* KMnSb (space group No. 129): PBEsol+U+SOC largest on-site spin moment 4.353 μB, maximum magnitude of the site-projected orbital moment 0.024 μB; vs expt.: ordered moment = 4 μB (for Mn, 11 K, neutron powder diffraction)
* RbFeF₆ (space group No. 148), at the lattice parameters of KFeF₆: RS-DDH largest on-site spin moment 2.807 μB
* Cd₃MnTe₄ (space group No. 160), ferromagnetic (0001) planes stacked antiferromagnetically: DFT-LDA largest on-site spin moment 4.487 μB
* C₁₄H₁₆Cu₂N₈S₄ (space group No. 2), pressurized to 0.5 GPa: r2SCAN+D3(BJ) largest on-site spin moment 0.510 μB
* GdLiS₂ (space group No. 166), at the lattice parameters of GdInS₂: DFT-LDA largest on-site spin moment 6.912 μB
* C₄H₁₂Br₄FeP (space group No. 216), (001) biaxial strain, ε∥ = +2%, ε⊥ = 0: HSE06+D3 largest on-site spin moment 3.952 μB, strain energy per atom 0.295 meV atom⁻¹, mean in-plane normal stress in the tension-positive convention 0.286 GPa
* orthorhombic CrI₂: B1WC largest on-site spin moment 3.761 μB; vs expt.: ordered moment = 2.95 μB (for Cr, 8 K, time-of-flight neutron powder diffraction)
* hexagonal Gd2O3 (space group P-3m1): SOGGA11 largest on-site spin moment 6.780 μB
* FeSbO₄ (space group No. 109): DFT (PBEsol) largest on-site spin moment 3.669 μB
* TiVO₄ (space group No. 12): HSE06 hybrid DFT largest on-site spin moment 1.000 μB
* rutile NiF2 (space group P42/mnm): DFT (PBEsol) largest on-site spin moment 1.614 μB; vs expt.: ordered moment = 1.96 μB (rutile with small orthorhombic distortion below TN, single crystal, for Ni, 10 K, high-energy nonresonant magnetic x-ray diffraction)
* CuZnS₂O₈ (space group No. 12), ε_biax = +0.75% in the (001) plane: HSE06 hybrid DFT largest on-site spin moment 0.819 μB, strain energy per atom 0.687 meV atom⁻¹, mean in-plane normal stress in the tension-positive convention 1.278 GPa